Computed values

PBE run on Ti2ScKO6 (space group Pmm2) finished: hole mass (harmonic mean over directions) = 2.271 m_e
r2SCAN run on Nb7Fe6 (space group R-3m) finished: density of states within about 0.4 eV of the Fermi level = 0.948 states/eV per atom, spin polarisation near the Fermi level = -0.84 %, largest spin moment on one atom = 1.996 μB
LDA run on HfCs2PCl (space group P-6m2) (remark: doubtful: it includes the strain energy of another functional's geometry) finished: formation energy = -0.78 eV/atom
r2SCAN run on AlW2Hf2C3 (space group P-3m1), +3% biaxial strain in the (0001) plane, other dimensions held finished: mean distance to the nearest neighbour = 2.310 Å, shortest distance from C to its first shell of neighbours = 2.131 Å, longest distance from C to its first shell of neighbours = 2.388 Å
PET-MAD-S 1.6 (machine-learned potential) run on Si4C3Ge (space group Amm2) finished: formation energy = 0.15 eV/atom
PBEsol run on NiIr2CoSi4 (space group Pm), -0.5% biaxial strain in the (001) plane finished: density of states within about 0.2 eV of the Fermi level = 0.299 states/eV per atom
MACE-MPA-0 (machine-learned potential) run on lanthanum scandium oxide (space group P2/m) finished: formation energy = -3.52 eV/atom
PBE run on NbHfSiO6 (space group Imm2) finished: formation energy = -2.39 eV/atom
PBEsol run on In2PAs (space group P-4m2), +2.25% biaxial strain in the (001) plane, other dimensions held (remark: without LO-TO splitting) finished: highest zone-center phonon = 278 cm-1
PBE run on Cu5AgSb2 (space group Amm2) finished: theoretical band gap = 0.00 eV
LDA run on Sn4Ge3C (space group P-43m) finished: volume = 24.3 Å³/atom
PBEsol run on LuYMg8Rb2Sb8 (space group C2/m), +2% biaxial strain in the (001) plane, other dimensions held finished: mean distance to the nearest neighbour = 2.936 Å, shortest distance from Mg to its first shell of neighbours = 2.818 Å, longest distance from Mg to its first shell of neighbours = 3.363 Å
PBE+D3(BJ) run on Sn2TiS6 (space group P-3m1), +1.2% biaxial strain in the (0001) plane (remark: doubtful) finished: hole mass (harmonic mean over directions) = 0.877 m_e
PET-OMAD-S (machine-learned potential) run on FeSc6Sb2 (space group P-62m), -3% biaxial strain in the (0001) plane finished: volume = 20.5 Å³/atom [experimental value: unstrained FeSc6Sb2 (P-62m): volume = 21.81 Å³/atom (diffraction)]
LDA run on Fe3Mn (space group P-6m2) finished: formation energy = -0.15 eV/atom
r²SCAN+D3(BJ)-ATM run on TiSiC2 (space group R3m), +0.8% uniaxial strain along [0001] finished: electron effective mass = 0.80 m_e
revPBE run on NiSBr, two-dimensional crystal, +1.5% uniaxial strain along a shortest lattice vector finished: density of states within about 0.2 eV of the Fermi level = 0.700 states/eV per atom, energy relative to the unstrained cell = 1.576 meV/atom, uniaxial stress, positive in tension = 1.099 N/m
PBEsol run on AuBa2SbS4 (space group Pmmm), at 1.5 GPa (remark: doubtful) finished: lattice constant c = 9.523 Å
PBE run on AlGaCu2O4 (space group P-3m1) finished: lowest optical phonon at the zone centre (negative if imaginary) = 60.99 cm⁻¹, mean electronic relative permittivity = 5.643
PBE+D3(BJ) run on TaHfSe4 (space group P2/m), +1.2% biaxial strain in the (100) plane (remark: without LO-TO splitting) finished: highest zone-center phonon = 240 cm-1
PBE+D4 run on ZnCd2Cl6 (space group P-3m1), +4.5% uniaxial strain along [11-20], other dimensions held finished: electron effective mass = 0.38 m_e
PET-OMat-S (machine-learned potential) run on In2Ni (space group Fm-3m) finished: bulk modulus = 74 GPa
PBE+D4 run on Zn3MgO4 (space group P-43m), -1.5% uniaxial strain along [001] finished: theoretical smallest direct gap = 1.211 eV [experimental value: Mg0.25Zn0.75O (alloy, wurtzite, P63mc): band gap = 3.8 eV (film, 300 K, optical absorption)]
GW (G₀W₀@PBE) run on rock-salt PbTe (space group Fm-3m) finished: theoretical smallest direct gap = 0.989 eV [experimental value: smallest direct gap = 0.32 eV (rocksalt, 300 K, direct)]
revPBE run on PdWSi (space group I4mm) (remark: doubtful: it includes the strain energy of another functional's geometry) finished: formation energy = 0.03 eV/atom
MACE-MPA-0 (machine-learned potential) run on hafnium(IV) silicate (space group P2_1), -1% biaxial strain in the (001) plane finished: energy relative to the unstrained cell = -0.033 meV/atom, mean in-plane stress, positive in tension = -0.101 GPa
PW91 run on SnCoAg2 (space group Pmm2) finished: volume = 17.7 Å³/atom
PBE+U run on TiZrBa2O6 (space group P4/mmm) finished: volume = 14.3 Å³/atom
optB86b-vdW+U run on TaVO4 (space group P-4m2) finished: largest spin moment on one atom = 1.903 μB
PBE+SOC run on HgCaAsI (space group Pmm2) finished: electron effective mass = 0.26 m_e
PBE+D3(BJ) run on MoTaP2Cl2 (space group P-6m2), at 1 GPa finished: density of states within about 0.2 eV of the Fermi level = 0.653 states/eV per atom
revPBE run on AgVLu (space group Fmm2) finished: magnetic moment = 0.00 μB/atom